Calculated properties

According to HSE12s, a (0 1 0)-oriented Al2SrBa2As4 surface (C2/m) (6.2 Å film) has an electron affinity of 2.75 eV.

At the r²SCAN level, a (0 0 1)-oriented Bi2RuNaO6 surface (P21/c) (4.0 Å film) (remark: not the ground state) shows an electron affinity of 3.78 eV.

According to PBEsol, a (1 0 0)-oriented SnHgTl2Te4 surface (I-42m) (16.8 Å film) has an electron affinity of 4.73 eV.

At the PBEsol level, a (11-20)-oriented IGZO surface (R3m) (6.6 Å film) shows an electron affinity of 4.79 eV.

At the PBEsol level, a (10-10)-oriented Zn2CdS3 surface (P31m) (17.5 Å film) shows an electron affinity of 4.01 eV.

According to HSE06+D3, a nanosheet of silicon phosphide (R-3m) (1 layer) has an electron affinity of 3.95 eV.

According to HSE12s, a nanosheet of RhTeBr (P21/m) (1 layer) has an electron affinity of 5.28 eV.

According to MGGAC, a (1 1 0)-oriented GaInP2 surface (Pmc21) (10.3 Å film) has an electron affinity of 3.69 eV.

At the r²SCAN level, a (1 0 1)-oriented CuScOS surface (P4/nmm) (6.6 Å film) shows an electron affinity of 2.97 eV.

According to HISS, the (110) surface of MgZn2O3 (C2221) (8.6 Å film) has an electron affinity of 3.87 eV.

According to HSE06, a (1 0 0)-oriented CsHSe surface (P21/m) (9.5 Å film) has an electron affinity of 1.26 eV.

At the r²SCAN level, the (100) surface of CsTl2NbTe4 (I-42m) (8.2 Å film) shows an electron affinity of 3.77 eV.

At the r²SCAN level, the (010) surface of MgZn4O5 (Immm) (8.5 Å film) shows an electron affinity of 3.34 eV. As measured, Zn0.8Mg0.2O (P63mc) has an electron affinity of 3.7 eV (film, UPS and UV-vis Tauc gap).

According to r2SCAN+D3(BJ), a (1 0 0)-oriented Cd5Se4Te surface (I-4) (9.7 Å film) has an electron affinity of 4.36 eV.

At the PBEsol level, a (010) film of CaZrO3 (about 10 Å thick (on the ordered crystal's own axes), with Sr for the outermost Ca) shows an electron affinity of 1.12 eV.

At the PBEsol level, a (1 1 0)-oriented CoMoSi surface (F-43m) (7.8 Å film) shows an electron affinity of 4.81 eV.

According to LDA, a (1 0 1)-oriented Li6S2Se surface (I4/mmm) (7.9 Å film) has an electron affinity of 1.96 eV.

According to r2SCAN+D4, a nanosheet of GaInSSe (Cm) (2 layers) (remark: doubtful) has an electron affinity of 3.76 eV.

At the r2SCAN+D3(BJ) level, a nanosheet of SbSeCl (R-3m) (3 layers) (remark: doubtful) shows an electron affinity of 5.34 eV.

At the r2SCAN+rVV10 level, the (110) surface of Co2Ge3O8 (C2/m) (14.7 Å film) shows an electron affinity of 4.62 eV.

According to HSE06+D3(BJ), a sheet of Pt2SSe3 (Cm) (2 layers) (remark: doubtful: this k-mesh is coarse for a metal) has an electron affinity of 4.78 eV.

At the r²SCAN level, a (10-10)-oriented KIBr2 surface (R-3m) (9.1 Å film) shows an electron affinity of 4.40 eV.

At the r²SCAN level, a (0 1 0)-oriented sodium peroxide surface (Immm) (19.4 Å film) shows an electron affinity of 2.01 eV.

According to r²SCAN, a (1 0 0)-oriented Hg2BeTe3 surface (Cmc21) (6.5 Å film) has an electron affinity of 3.74 eV.